Li<sub>4</sub>Cu<sub>5</sub>O<sub>10</sub> in C2/m was studied in DFT-r2SCAN, where its volume per atom equals 9.6 A^3/atom. Within DFT-PBEsol, zinc-blende manganese mononitride is found to have a magnetic moment per atom of 0.00 μB/atom. ZnGaSnSb<sub>3</sub> in P222<sub>1</sub> was studied in r2SCAN+rVV10, where its enthalpy of formation equals -0.12 eV/atom. Measurements on NaNbO3 (Pbcm) find a volume of 11.89 Å³/atom (diffraction). NaNbO3 in P63/mmc was studied in DFT-r2SCAN, where its volume per atom equals 13.7 A^3/atom. Within r2SCAN+U+rVV10, PbMnZrO<sub>5</sub> in R-3 (remark: the magnetic order is undecided) is found to have a magnetic moment per atom of 0.38 μB/atom. CaNi in R-3m was studied in DFT-r2SCAN (remark: the magnetic order is undecided), where its magnetic moment per atom equals 0.06 μB/atom. Experimentally, VO2 (monoclinic, P21/c) has a cohesive energy of 5.9241 eV per atom (0 K). Experimentally, VO2 (P21/c) has a density of 4.68 g/cm³. vanadium(IV) oxide (VO<sub>2</sub>) in I-4m2 was studied in DFT-r2SCAN, where its crystallographic density D<sub>x</sub> equals 4.01 g/cm3, its decomposition energy (negative if stable) equals 197 meV/atom, its cohesive energy E<sub>c</sub> equals 5.89 eV/atom and its D(E<sub>F</sub>) equals 0.39 per eV per atom. ZrSi<sub>2</sub>O<sub>6</sub> in C2/c was studied in DFT-r2SCAN, where its volume per atom equals 12.8 A^3/atom. Ti<sub>3</sub>ON<sub>3</sub> in I-43m was studied in DFT-r2SCAN, where its magnetic moment per atom equals 0.00 μB/atom. Cu<sub>2</sub>Mo<sub>2</sub>Te<sub>5</sub> in P3 was studied in r2SCAN+rVV10, where its enthalpy of formation equals -0.18 eV/atom. Zn<sub>2</sub>InCrS<sub>5</sub> in I4<sub>1</sub>22 was studied in r2SCAN+rVV10, where its crystallographic density D<sub>x</sub> equals 4.29 g/cm3, its decomposition energy (negative if stable) equals 101 meV/atom and its cohesive energy E<sub>c</sub> equals 3.65 eV/atom. GaSn<sub>2</sub>Sb in Pmm2 was studied in r2SCAN+rVV10, where its crystallographic density D<sub>x</sub> equals 5.63 g/cm3, its decomposition energy (negative if stable) equals 25 meV/atom, its cohesive energy E<sub>c</sub> equals 3.27 eV/atom and its D(E<sub>F</sub>) equals 0.06 per eV per atom. Within DFT-r2SCAN, NaCa<sub>2</sub>Se in P4/nmm is found to have a shear modulus of 15 GPa and a Young's modulus of 36 GPa. BaPdO2 in Pnma was studied in an optimally tuned hybrid with spin-orbit coupling, where its computed band-gap energy equals 3.90 eV. Within r2SCAN+U, CaNiMoO<sub>6</sub> in P-1 is found to have a volume per atom of 12.0 A^3/atom. CrV<sub>3</sub>O<sub>8</sub> in P-1 was studied in r2SCAN+U, where its E(lowest non-FM order) − E(FM) equals 7 meV per magnetic atom.